Simulation summary

- TaReS4 (space group P-6m2), at 2 GPa: LDA density of states within about 0.2 eV of the Fermi energy 0.723 states/eV per atom
- KBe2BO3F2 (space group R32): SevenNet-l3i5 (machine-learned potential) cell volume per atom 12.4 Å³/atom; vs observed: volume = 11.78 Å³/atom (diffraction)
- ZnGeS2 (space group R-3m): PBEsol density of states within about 0.2 eV of the Fermi energy 0.092 states/eV per atom
- WN (space group P63mc): r2SCAN density of states within about 0.2 eV of the Fermi energy 0.663 states/eV per atom, average Fermi velocity 4.030 10⁵ m/s
- Bi3SbSeTe5 (space group Cm), biaxial ε∥ = +1%, (100) plane: GFN1-xTB (tight binding) cell volume per atom 29.7 Å³/atom
- TiTaNbCo9 (space group Amm2), +2% uniaxial strain along [100], other dimensions held: PBE nearest-neighbor distance averaged over all atoms 2.542 Å, minimum first-shell coordination distance d_min of Co 2.521 Å, longest Co bond length in the first coordination shell 2.602 Å
- MoSeTe (space group P-6m2), biaxial ε∥ = +1%, (0001) plane: r2SCAN+rVV10 calculated bandgap 0.53 eV
- Si2GeO6 (space group C2), biaxial ε∥ = -2%, (001) plane: PBEsol strain-induced change in total energy 2.984 meV/atom, direction-averaged in-plane stress σip (positive for tension) -1.641 GPa
- La2AlNiO6 (space group P4/mmm), biaxial ε∥ = -0.5%, (001) plane: SevenNet-0 (machine-learned potential) strain-induced change in total energy 0.547 meV/atom, direction-averaged in-plane stress σip (positive for tension) -1.551 GPa
- ordered GaSb0.75As0.25 (space group Cm): PBE mean Sb-site bond distance (CN = 4) 2.673 Å
- Sr3Rh2S7 (space group I4/mmm): PET-OMat-S (machine-learned potential) cell volume per atom 21.8 Å³/atom
- MnZn5Te6 (space group P3m1): PBE cell length a 4.381 Å, c 21.64 Å, volumetric mass density 5.298 g/cc, nearest-neighbor distance averaged over all atoms 2.687 Å
- BaCrO2 (space group P4/mmm): PBEsol largest single-site spin moment (m_max) 3.018 Bohr magnetons
- Ga6N5P (space group P-6m2): PBE+D3 (remark: doubtful: the gap is so narrow that the bands may be inverted) electron effective mass 0.14 m_0
- Co5PdNi4 (space group P3m1): LDA net magnetization 1.14 μB/atom
- SiC (space group I-4m2), biaxial ε∥ = +1%, (001) plane: PBEsol perpendicular strain ε⊥ along the (001) normal -0.776 %
- BSb (space group P63mc): AM05 incompressibility 98 GPa
- ZnN4H8Br2 (space group C2/m), -1% biaxial strain in the (001) plane: LDA (remark: doubtful) hole effective mass (harmonic mean over directions) 1.841 m_0
- W6MoN7 (space group Cm), [010] axis strained uniaxially by +1%: PBE density of states within about 0.4 eV of the Fermi energy 0.533 states/eV per atom, strain-induced change in total energy 1.643 meV/atom, uniaxial stress σ (positive in tension) 5.072 GPa
- ordered W0.75Mo0.25O3 (space group I4mm), biaxial ε∥ = -0.5%, (001) plane: PBEsol calculated minimum direct energy gap 0.349 eV
- TaTiN2 (space group P-6): PW91 formation energy from the elements -1.62 eV atom⁻¹
- HfWS5 (space group I4mm): PBE formation energy from the elements -0.46 eV atom⁻¹
- beta-Si3N4 (space group P63/m), -0.8% biaxial strain in the (0001) plane: PBE+D3 cell volume per atom 10.4 Å³/atom; vs observed: unstrained Si3N4 (P63/m): volume = 10.40 Å³/atom (295 K, diffraction)
- CuNbO3 (space group C2/m): PBE formation energy from the elements -1.94 eV atom⁻¹
- La2ScInO6 (space group Fm-3m): MACE-MPA-0 (machine-learned potential) formation energy from the elements -2.92 eV atom⁻¹
- ordered HgS0.5Te0.5 (space group P4/mmm): PBE cell volume per atom 25.5 Å³/atom
- cubic InAs (space group F-43m), biaxial ε∥ = -1.5%, (001) plane: PBEsol+D3 strain-induced change in total energy 2.877 meV/atom, direction-averaged in-plane stress σip (positive for tension) -1.141 GPa
- TiTaSi2 (space group Immm), biaxial ε∥ = +2%, (010) plane: MACE-MPA-0 (machine-learned potential) cell volume per atom 15.3 Å³/atom
- Ga3PAs2 (space group P3m1): r2SCAN Voigt–Reuss–Hill shear modulus 50.89 GPa, polycrystalline Young's modulus (Hill) 125.2 GPa, elastic stiffness c11 153.4 GPa, elastic stiffness c12 43.76 GPa, elastic stiffness c13 34.27 GPa
- AlN, 2D form: PBE0@PBE calculated minimum direct energy gap 5.600 eV
- ordered W0.25Mo0.75SSe (space group P3m1), biaxial ε∥ = -1%, (0001) plane: r2SCAN+D3(BJ) cell volume per atom 18.8 Å³/atom
- Zr6CN3 (space group R3), biaxial ε∥ = -3%, (0001) plane: r2SCAN calculated bandgap 0.00 eV